Q: What does GGA-PBEsol give for Cu3Co2 [R-3m, No. 166] (biaxially strained by -3% in the (0001) plane)?
A: The net magnetic moment is 0.58 μB/atom.

Task: estimate the GGA-PBE result for LiCNi3 [Pm-3m].
Answer: transverse speed of sound in a polycrystal 2.883 km/s and elastic Debye temperature 439.7 K

Task: estimate the GGA-PBE result for ordered AlAs0.75Sb0.25 [R3m, No. 160] (biaxially strained by +1% in the (0001) plane).
Answer: lattice constant a 4.182 Å, lattice constant c 40.44 Å, density 3.695 g/cm³, mean distance to the nearest neighbour 2.509 Å, shortest distance from Sb to its first shell of neighbours 2.622 Å and longest distance from Sb to its first shell of neighbours 2.684 Å

Q: What does GGA-PBEsol give for Sc2PtCdZn2 [Amm2] (+3.6% shear strain between [100] and [010])?
A: The density of states within about 0.4 eV of the Fermi level is 0.743 states/eV per atom, the energy relative to the unstrained cell is 3.440 meV/atom and the shear stress is 1.834 GPa.

Task: estimate the GGA-PBE result for BaCuB2O5 [C2].
Answer: volume 13.7 Å³/atom
In experiments on it, the volume is 13.04 Å³/atom (diffraction).

Task: estimate the LDA result for ordered Mg0.5Hg0.5F2 [Cmmm, No. 65] (biaxially strained by -0.8% in the (100) plane).
Answer: volume 13.0 Å³/atom

Task: estimate the PET-OMat-S (machine-learned potential) result for NbCrCSi [R3m, No. 160] (biaxially strained by -0.8% in the (0001) plane).
Answer: volume 12.6 Å³/atom

Q: What does GW (G₀W₀@PBE) give for MgGeN2 [P3m1]?
A: The calculated band gap is 1.30 eV.
When MgGeN2 (Pna21) is measured, the band gap is 4.28 eV (film, optical transmittance).

Q: What does GGA-PBEsol give for cubic BaF2?
A: The volume is 19.5 Å³/atom.
In the lab, it shows a volume of 19.86 Å³/atom (diffraction).

Q: What does GGA-PBEsol give for TiW [Cmmm] (+2.4% shear strain between [010] and [100]) (remark: without LO-TO splitting)?
A: The highest zone-center phonon frequency is 239 cm-1.

Q: What does r²SCAN give for AlMn3 [I4/mmm, No. 139]?
A: The density of states within about 0.2 eV of the Fermi level is 0.649 states/eV per atom, the mean Fermi velocity is 3.193 10⁵ m/s, the spin polarisation near the Fermi level is -52.99 % and the largest spin moment on one atom is 3.296 μB.

Task: estimate the SevenNet-0 (machine-learned potential) result for Ta2O5 [Pmmn, No. 59].
Answer: energy relative to the I4/mmm structure -104.4 meV/atom

Task: estimate the SCAN result for Ga2NI [P-6m2, No. 187] (remark: doubtful: it includes the strain energy of another functional's geometry).
Answer: formation energy 0.05 eV/atom

Task: estimate the GGA-PBE result for Ba2TiSnO6 [Pmm2].
Answer: mean electron effective mass 0.36 m_e

Task: estimate the PET-MAD-S 1.6+D3(BJ) (machine-learned potential) result for ordered Cd0.5Zn0.5Cl2 [C2/m, No. 12] ((100) in-plane biaxial strain of +2.4%, no out-of-plane cell relaxation).
Answer: energy relative to the unstrained cell 7.748 meV/atom and mean in-plane stress, positive in tension 2.149 GPa

Task: estimate the GGA-PBE result for ZnMg3S2Se2 [I4/mmm, No. 139].
Answer: formation energy -1.09 eV/atom

Q: What does PET-OMat-S+D3(BJ) (machine-learned potential) give for InGaS2 [P-6m2] (on the lattice of InGaSe2) (remark: without LO-TO splitting)?
A: The highest zone-center phonon frequency is 298 cm-1.

Q: What does GGA-PBE give for GaB2N2P [Imm2, No. 44]?
A: The density of states within about 0.2 eV of the Fermi level is 0.115 states/eV per atom.

Task: estimate the GGA-PBE result for Hf2TiN3 [C2/c].
Answer: formation energy -1.74 eV/atom

Q: What does LDA give for PbAu2 [Fd-3m, No. 227] (biaxially strained by +1.2% in the (110) plane)?
A: The calculated band gap is 0.00 eV.
Experimentally, unstrained PbAu2 (Fd-3m) has a band gap of 0 eV (a metal, no gap).

Q: What does LAK give for Bi4NiPdCs4 [C2/m, No. 12] (remark: doubtful: it includes the strain energy of another functional's geometry)?
A: The formation energy is -0.35 eV/atom.

Q: What does GGA-PBEsol give for CdSnCs2Br3Cl3 [Pmmm, No. 47]?
A: The volume is 33.3 Å³/atom.

Q: What does optB88-vdW give for CoNiSi4 [P4/mmm]?
A: The formation energy is -0.34 eV/atom.

Q: What does HSE give for a two-dimensional structure of InSbSe3 (remark: doubtful)?
A: The electron affinity is 4.35 eV.